Computed values

AuAg2Te2 (space group C2/m)
functional: mBEEF
DOS within ~0.2 eV of EF: 0.254 states/eV per atom

rhombohedral LaGaO3 (space group R-3c)
functional: SevenNet-l3i5+D3(BJ) (machine-learned potential)
volume per atom: 11.9 Å³/atom
expt.: volume = 11.91 Å³/atom (diffraction)

Na9PTe3 (space group #221)
functional: DFT (PBEsol)
theoretical energy gap: 0.73 eV

SbTeSe3 (space group #11), under 3 GPa pressure
functional: DFT (r2SCAN)
remark: doubtful: the cell's symmetry or starting geometry may have kept it from a lower structure
maximum first-shell Se–neighbour separation r_max: 2.993 Å
relative volume change: -9.952 %

SrCdS2O8 (space group #148)
functional: hybrid DFT (HSE06)
remark: doubtful: it includes the strain energy of another functional's geometry
heat of formation: -1.92 eV/atom

ferric selenide (space group #148)
functional: PET-OMat-S (machine-learned potential)
heat of formation: -0.21 eV/atom

In4Ga3N6Sb (space group #160)
functional: r2SCAN+SOC
DOS within ~0.4 eV of EF: 0.088 states/eV per atom

intermetallic Pd8CuAuIn6 (space group #139)
functional: DFT (r2SCAN)
unit-cell edge length a: 4.631 Å
length of lattice vector c: 25.13 Å
crystallographic density Dx: 11.10 g/cc
mean nearest-neighbor separation: 2.784 Å
distance from gold to the closest atom in its first coordination shell: 2.756 Å
maximum first-shell Au–neighbour separation r_max: 3.275 Å

copper gallium aluminum oxide Cu2GaAlO4 (space group #164), -0.8% equibiaxial strain in (0001)
functional: PBE0
theoretical energy gap: 3.25 eV
expt.: unstrained CuAl0.5Ga0.5O2 (alloy, R-3m): band gap = 2.84 eV (optical absorption)

intermetallic TiNi2Pt (space group #123), -1.5% equibiaxial strain in (001)
functional: optB88-vdW
mean Fermi speed: 2.758 10⁵ m/s

intermetallic PuRh3 (space group #221), +3.6% equibiaxial strain in (111)
functional: DFT (r2SCAN)
remark: without LO-TO splitting
ω_max(Γ): 179 1/cm

Hg2GeTe4 (space group #82)
functional: hybrid DFT (HSE06)
heat of formation: -0.19 eV/atom